First-principles data

r²SCAN+D4 run on S₂O₆I₄Cl₄ [#2] finished: net magnetic moment μ = 0.00 μ_B/atom
hybrid DFT (HSE06) run on xenotime yttrium(III) phosphate [#141] finished: computed band gap = 7.83 eV [measured: optical gap 8.55 eV (powder, 7 K, exciton peak in VUV luminescence excitation spectrum)]
r²SCAN+rVV10 run on lanthanum carbide (LaC₉) [#12], spin-unpolarized finished: density ρ = 3.95 g/cm^3, cohesive energy = 7.46 eV per atom, DOS at E_F = 0.234 per eV per atom
DFT (PBE) run on Ta₃Nb₄B₅C₃ [#44] finished: net magnetic moment μ = 0.00 μ_B/atom
DFT (r2SCAN) run on Cs₂LiPO₄ [#36] finished: density ρ = 4.31 g/cm^3, ΔE vs. competing phases = -20 meV per atom, cohesive energy = 4.66 eV per atom
DFT (r2SCAN) run on BaCaSn intermetallic [#139] finished: density ρ = 4.17 g/cm^3, cohesive energy = 3.15 eV per atom, DOS at E_F = 0.044 per eV per atom
r²SCAN+rVV10 run on Ba2BiRhN2 [Cmmm], no spin finished: cell volume per atom = 25.9 Å³ per atom
r²SCAN+rVV10 run on Cs₃Ag₃Bi₂ intermetallic [#166] finished: net magnetic moment μ = 0.00 μ_B/atom
DFT (r2SCAN) run on radium lutetium niobium oxide (Ra₂LuNbO₆) [#186] finished: net magnetic moment μ = 0.00 μ_B/atom
hybrid DFT (HSE06) run on BaSrPb intermetallic [#62] finished: computed direct band gap = 0.43 eV
r²SCAN+rVV10 run on magnesium cadmium sulfide (Mg₄CdS₅) [#166] finished: density ρ = 3.41 g/cm^3, ΔE vs. competing phases = 18 meV per atom, cohesive energy = 3.90 eV per atom
DFT (r2SCAN) run on Yb₃AgIn₂ intermetallic [#164] finished: net magnetic moment μ = 0.00 μ_B/atom
r²SCAN+D4 run on NbTeSe [#186] (remark: the magnetic order is undecided) finished: maximum local magnetic moment = 0.51 μB, saturation magnetisation μ_0M_s = 0.13 T, magnitude of the spin polarization at the Fermi level = 60 %, energy advantage of parallel spin alignment over the best alternative arrangement = 1 meV per magnetic atom
DFT (r2SCAN) run on Rb3InP2 [Ibam] finished: computed band gap = 0.93 eV
DFT (r2SCAN) run on tantalum nickel arsenide (TaNiAs₂) [#62] finished: cell volume per atom = 15.4 Å³ per atom
DFT (r2SCAN) run on Ba4CaCu3O8 [I4/mmm] finished: computed band gap = 0.00 eV
DFT (PBE) run on Li₁₅Gd₂Cu₃ intermetallic [#123] finished: net magnetic moment μ = 0.00 μ_B/atom
r²SCAN+U run on Fe3Cr4Nb3O20 [Cmmm] finished: maximum local magnetic moment = 4.00 μB, saturation magnetisation μ_0M_s = 0.26 T, magnitude of the spin polarization at the Fermi level = 100 %, energy advantage of parallel spin alignment over the best alternative arrangement = -58 meV per magnetic atom
DFT (r2SCAN) run on NaAlSiO₄ [#82] finished: density ρ = 2.54 g/cm^3, ΔE vs. competing phases = 6 meV per atom, cohesive energy = 5.93 eV per atom [measured: NaAlSiO4 (nephelite, P63): density 2.61 g/cm³ (specific gravity)]
DFT (r2SCAN) run on lutetium copper telluride (LuCuTe₂) [#156] finished: density ρ = 7.50 g/cm^3, ΔE vs. competing phases = 37 meV per atom, cohesive energy = 4.16 eV per atom
DFT (r2SCAN) run on tungsten molybdenum oxide (WMoO₆) [#14] finished: cell volume per atom = 13.4 Å³ per atom
r²SCAN+U run on sodium cobalt aluminum oxide (Na₃CoAl₂O₆) [#164] finished: net magnetic moment μ = 0.00 μ_B/atom
an optimally tuned hybrid (PBE-based, with a spin-orbit correction) run on potassium lithium niobium oxide (KLi₂NbO₄) [#152] finished: min. direct gap minus E_g (optimally tuned hybrid DFT) = 0.17 eV
r²SCAN+rVV10 run on CaFeO2Br [Cmcm] finished: maximum local magnetic moment = 3.66 μB, saturation magnetisation μ_0M_s = 0.00 T, energy advantage of parallel spin alignment over the best alternative arrangement = -159 meV per magnetic atom